Calculated properties

Compound  Space group  Functional  Result  experiment
Al₂MgH₈  P-3m1  r2SCAN+rVV10  pressure derivative of the band gap 60.2 meV/GPa; computed dE_g/d ln V -1.06 eV; computed slope of the minimum direct gap vs. ln(V/V_0) -2.71 eV; bulk modulus (K) 17.5 GPa  -
GaLiCs₂F₆  P-3m1  r²SCAN  pressure derivative of the band gap 171 meV/GPa; computed dE_g/d ln V -4.90 eV; computed slope of the minimum direct gap vs. ln(V/V_0) -4.96 eV; bulk modulus (K) 28.7 GPa  -
Ba6Y2Ti4O17  P63/mmc  r²SCAN  pressure derivative of the band gap 10.8 meV/GPa; computed dE_g/d ln V -1.21 eV; computed slope of the minimum direct gap vs. ln(V/V_0) -1.21 eV; bulk modulus (K) 112 GPa  -
Ta₂Mn₄O₉  P-3c1  r2SCAN+U  pressure derivative of the band gap -27.0 meV/GPa; computed dE_g/d ln V 4.27 eV; computed slope of the minimum direct gap vs. ln(V/V_0) 4.27 eV; relative change in magnetic moment per unit volumetric strain, (dM/M)/(dV/V) 0.12; bulk modulus (K) 158 GPa  bulk modulus = 153.3 GPa (powder, high-pressure synchrotron XRD)